DFT results

Ag2CdSnSTe3 in #8 | DFT (PBEsol) (remark: without LO-TO splitting) | highest-frequency Γ mode without LO–TO splitting: 287 cm⁻¹
SiSe2 in #72, at 6 GPa | HSE06+D3 (remark: without LO-TO splitting) | highest-frequency Γ mode without LO–TO splitting: 535 cm⁻¹; vs measured: SiSe2 (bulk chain structure of edge-sharing tetrahedra, Ibam) at ambient pressure: highest zone-centre phonon = 515 cm⁻¹ (Raman)
NbAs2 in C2/m, +3% biaxial strain in the (100) plane, other dimensions held | DFT (PBEsol) (remark: without LO-TO splitting) | highest-frequency Γ mode without LO–TO splitting: 268 cm⁻¹; vs measured: unstrained NbAs2 (monoclinic, C2/m): highest zone-centre phonon = 300 cm⁻¹ (single crystal, 10 K, polarized Raman scattering)
NiSbO2 in #20, +3% uniaxial strain along [100] | DFT (r2SCAN) (remark: without LO-TO splitting) | highest-frequency Γ mode without LO–TO splitting: 566 cm⁻¹